Computed values

[DFT-LDA] SnMoS4, sheet, +3.2% biaxial strain in its plane: E_vac − E_VBM = 6.39 eV
[SevenNet-0 (machine-learned potential)] CuZn7 in #225: lowest zone-centre optic mode frequency (negative when imaginary) = 60.61 cm^-1
[DFT (PBEsol)] KCO2H in #63: E_f = -1.33 eV/atom [experiment: formation enthalpy -679.7 kJ/mol, or -1.409 eV/atom (298.15 K, critically evaluated thermochemical data)]
[DFT (PBEsol)] TiInF6 in #166 (remark: doubtful): atomic volume = 12.3 Å³ per atom
[PET-OMat-S (machine-learned potential)] LuCo3CuC in #191, +1.6% uniaxial strain along [0001], other dimensions held: strain-induced change in total energy = 2.967 meV atom⁻¹, stress along the uniaxial loading direction (positive for tension) = 4.876 GPa
[AM05] CsUAgSe3 in #63: total magnetic moment per atom = 0.33 μB/atom
[hybrid DFT (HSE06)] Gd3MgCd12 in #187: calculated band gap = 0.00 eV
[DFT-LDA] Mg3SeTe2 in #164: direction-averaged hole mass m_h (harmonic mean) = 0.303 mₑ
[DFT (r2SCAN)] CsSbN2 in #227, at 1 GPa: atomic volume = 21.8 Å³ per atom
[DFT (PBEsol)] RuFe2ZnC in #123: c13 = 113.4 GPa, c33 = 534.2 GPa, c44 = 88.04 GPa, maximum site-projected spin moment = 1.877 μB, E_MCA (positive: easy axis, negative: easy plane) = 0.239 meV atom⁻¹, K_u = 3.407 MJ/m³
[PET-OMat-S (machine-learned potential)] Ta6Mo in #139, -1.5% biaxial strain in the (110) plane: strain-induced change in total energy = 5.174 meV atom⁻¹, avg. in-plane stress (+ = tension) = -3.123 GPa
[TASK] HgCd3S3Te in P3m1: direction-averaged hole mass m_h (harmonic mean) = 0.346 mₑ